compound & symmetry & case & lab value & method & remark & result \\
\hline
delta-tungsten mononitride & - & - & bulk modulus = 383 GPa & PBEsol & - & bulk modulus B 407 GPa \\
BeGeP2 & I-42d & - & - & r2SCAN+rVV10 & - & theoretical energy band gap 1.09 eV \\
Cu$_2$SnTe$_3$ & No. 44 & (100) slab & - & r2SCAN+rVV10 & - & workfunction 5.12 eV \\
La$_3$Ir$_2$O & No. 15 & - & - & r²SCAN & - & E$_f$ -1.48 eV/atom \\
RbInTe$_2$ & No. 140 & (211) slab & - & r²SCAN & - & surface formation energy 0.24 J m-2 \\
Hf$_3$Se$_2$ & No. 139 & - & - & r2SCAN+D4 & - & shear modulus μ 46 GPa; modulus of elasticity in tension 110 GPa \\
ZnMoO$_2$ & No. 12 & carriers: both & - & HSE06 & without spin-orbit coupling & minimum eigenvalue of the electron effective mass tensor at the HSE06 level 0.36 mₑ; largest principal electron effective mass (HSE06) 0.51 mₑ; assured electron density-of-states effective mass (HSE06) 0.42 mₑ; HSE06 Fermi surface complexity factor for electrons 1; assured electron complexity factor (HSE06) 1; min[E$_{CB2}$(k) − E$_{CB1}$(k)] for k near the CBM (HSE06) 1.83 eV \\
Ba$_3$ThSe$_7$ & No. 44 & - & - & derived from AMSET without the carriers' screening of phonons (r2SCAN's bands fitted to HSE06's, with spin-orbit coupling), and from the phonons' Boltzmann equation (r2SCAN+rVV10) & - & zT_max (n-type, 300 K, calculated κ$_{lat}$) 0.1005 \\
lapieite (CuNiSbS$_3$) & - & - & - & r2SCAN+rVV10 & - & shear modulus μ 28 GPa; modulus of elasticity in tension 72 GPa \\
AgZn2InSe4 & I-42m & - & - & HSE06 & - & HSE06 maximum zone-center phonon frequency without the non-analytical term correction 221 cm-1; dS/dΩ of the strongest Raman line within 150–450 cm⁻¹ (HSE06) 782.1 10⁻⁹ per cm and steradian; total Raman scattering efficiency in the 150–450 cm⁻¹ range (HSE06, LO modes excluded) 1801.7 10⁻⁹ per cm and steradian; area of the dominant Raman band in the 150–450 cm⁻¹ window normalised to the whole-spectrum area, from the HSE06 hybrid functional 34 % \\
Ag$_2$W$_2$O$_7$ (silver ditungstate) & No. 2 & - & - & r²SCAN & - & ρ$_{calc}$ 7.68 g/cm3; energy relative to competing phases -7 meV/atom; cohesive energy E$_c$ 5.52 eV/atom \\
Sr$_2$Mo$_3$O$_8$ & No. 186 & - & - & r2SCAN+U & - & net magnetization 0.00 Bohr magnetons per atom \\